Calculated properties

HfPtSi [F-43m], at 16 GPa by PBE0 => calculated lowest direct bandgap 3.599 eV
high-temperature clinoenstatite (MgSiO$_{3}$) [C2/c] by DFT-PBE => static ε$_{r}$ 6.9 [measured: MgSiO3 (phase not stated): static permittivity 6 (ceramic, at 1 MHz)]
Sn$_{2}$PbSi [Pmm2], +1.5% biaxial strain parallel to (001) by DFT-PBE (remark: doubtful) => near-Fermi-level density of states (DOS, window half-width ≈ 0.2 eV) 0.141 states/eV per atom
Sn$_{2}$ZnO$_{3}$ [Cmm2] by PBEsol+D3(BJ) (remark: doubtful: it includes the strain energy of another functional's geometry) => formation energy per atom -1.23 eV/atom
Pb$_{2}$MnCdO$_{4}$ [P4/mmm] by LAK => near-Fermi-level density of states (DOS, window half-width ≈ 0.4 eV) 0.111 states/eV per atom, largest atomic spin magnetic moment 2.897 μ_B
TiSi [Cmmm] by MACE-MPA-0 (machine-learned potential) (remark: without LO-TO splitting) => maximum zone-center phonon frequency (no LO-TO splitting) 376 cm^-1
Hf3TiO8 [P-4m2], on the lattice of Hf3ZrO8 by DFT-PBEsol => minimum optical phonon frequency ω$_{min}$ at the Γ point (imaginary modes negative) -177.1 cm^-1, average high-frequency dielectric constant 5.981, n$_{∞}$ (orientational average) 2.446, double refraction (n$_{e}$ − n$_{o}$) -0.253
V$_{3}$InO$_{6}$ [R3] by MACE-MPA-0 (machine-learned potential) (remark: doubtful) => cell volume per atom 24.6 Å³ per atom
InScO3 [R3c], at 15 GPa by DFT-PBEsol => a-axis lattice constant 5.316 Å, lattice parameter c 13.87 Å, mass density 6.100 g/cm^3, average nearest-neighbor distance 2.025 Å, shortest Sc nearest-neighbour distance 2.012 Å, distance from Sc to its farthest first-shell neighbor 2.137 Å
ordered Sn$_{0.5}$Ge$_{0.25}$Si$_{0.25}$ [P$\bar{4}$m2], uniaxially strained by +1% along [110], zero transverse strain by DFT-PBEsol => strain energy E$_{s}$ 0.621 meV atom⁻¹, σ (uniaxial, tension positive) 0.896 GPa
beta-NiZn [Pm$\bar{3}$m] by PBE+rVV10L => near-Fermi-level density of states (DOS, window half-width ≈ 0.2 eV) 0.594 states/eV per atom, avg. Fermi velocity v$_{F}$ 4.449 10⁵ m/s
La$_{7}$Ni$_{3}$ [P6$_{3}$mc], +2% biaxial strain parallel to (10$\bar{1}$0) by DFT-PBE => lattice parameter c 6.622 Å, mass density 6.505 g/cm^3, average nearest-neighbor distance 2.864 Å, shortest La nearest-neighbour distance 2.808 Å, distance from La to its farthest first-shell neighbor 3.175 Å, perpendicular strain ε$_{⊥}$ along the (10$\bar{1}$0) normal -2.016 % [measured: unstrained La7Ni3 (P63mc): a = 10.14, c = 6.475 Å (diffraction)]
MnP-type NiSi [Pnma], at 4 GPa by DFT (r2SCAN) => distance from Si to its farthest first-shell neighbor 2.627 Å, volume change -2.127 %
H2YGaO4 [Pm], -3% biaxial strain in the (001) plane by DFT-PBE => distance from H to its farthest first-shell neighbor 1.026 Å, perpendicular strain ε$_{⊥}$ along the (001) normal 2.623 %
AgSbCl$_{4}$ [P$\bar{1}$] by vdW-DF-C09 => cell volume per atom 23.8 Å³ per atom
NaAgClBr [R3m] by DFT-PBE => calculated E$_{g}$ 2.07 eV
Ta$_{2}$WS$_{6}$ [Cm], -2% biaxial strain parallel to (001) by PBE+D3(BJ) => distance from S to its farthest first-shell neighbor 2.445 Å, perpendicular strain ε$_{⊥}$ along the (001) normal 0.504 %
W$_{2}$As$_{3}$ [C2/m] by DFT-PBEsol => cell volume per atom 17.1 Å³ per atom
NaBS$_{2}$ [R3m] by PET-OMAD-S (machine-learned potential) => formation energy per atom -0.34 eV/atom
La$_{3}$Mn$_{5}$ZrO$_{14}$ [P321] by DFT (r2SCAN) => largest atomic spin magnetic moment 4.060 μ_B
MgTiO$_{3}$ [Pm$\bar{3}$m] by SevenNet-l3i5 (machine-learned potential) => minimum optical phonon frequency ω$_{min}$ at the Γ point (imaginary modes negative) -281.8 cm^-1
ordered In$_{0.25}$Ga$_{0.75}$As [P3m1] by MACE-MPA-0 (machine-learned potential) => formation energy per atom -0.30 eV/atom
Ga$_{4}$TeSe$_{2}$S [R3m] by PET-OMAD-S+D3(BJ) (machine-learned potential) => cell volume per atom 23.3 Å³ per atom
Y$_{2}$Al$_{5}$BN$_{8}$ [P3m1] by SevenNet-0 (machine-learned potential) => formation energy per atom -1.10 eV/atom
YAl$_{4}$BN$_{6}$ [P3m1] by DFT (LDA) (remark: doubtful) => harmonic mean of the directional hole effective masses 1.047 m₀
rock-salt PbTe by DFT (LDA) => isotropic Poisson ratio (VRH) 0.236, aggregate compressional wave velocity V$_{P}$ 3.232 km s⁻¹, transverse acoustic velocity v$_{T}$ in polycrystalline form 1.900 km s⁻¹, θ$_{D}$^el 197.3 K [measured: Poisson's ratio 0.26, longitudinal speed of sound 2910 m/s (rock-salt, ultrasonic), transverse speed of sound 1610 m/s (300 K, ultrasonic pulse-echo), Debye temperature 125 K (cubic, single crystal)]
ScCu$_{2}$AlO$_{4}$ [P$\bar{3}$m1] by MACE-MPA-0 (machine-learned potential) => Voigt–Reuss–Hill shear modulus 49.47 GPa, isotropic Young's modulus in the Voigt–Reuss–Hill (VRH) scheme 132.3 GPa, single-crystal elastic constant C11 196.4 GPa, single-crystal elastic constant C12 74.97 GPa, single-crystal elastic constant C13 87.52 GPa, single-crystal elastic constant C33 387.3 GPa
Fe$_{4}$Co$_{2}$PtNi [Amm2], uniaxially strained by -3.6% along [100], zero transverse strain by DFT-PBEsol (remark: doubtful) => strain energy E$_{s}$ 15.76 meV atom⁻¹
chalcopyrite ZnSnAs2 [I-42d] by DFT-PBEsol => incompressibility 61 GPa
Ca$_{3}$Hf$_{3}$Cd$_{2}$C$_{2}$ [P$\bar{4}$m2] by PET-MAD-S 1.6 (machine-learned potential) (remark: without LO-TO splitting) => maximum zone-center phonon frequency (no LO-TO splitting) 604 cm^-1
HfVRe [Imma], under uniaxial strain of +2% in the [100] direction by DFT-PBEsol => distance from V to its farthest first-shell neighbor 2.631 Å, strain averaged over the two transverse directions -0.604 %
V3Mn2CoC [Fd-3m] by DFT-PBE => largest atomic spin magnetic moment 1.850 μ_B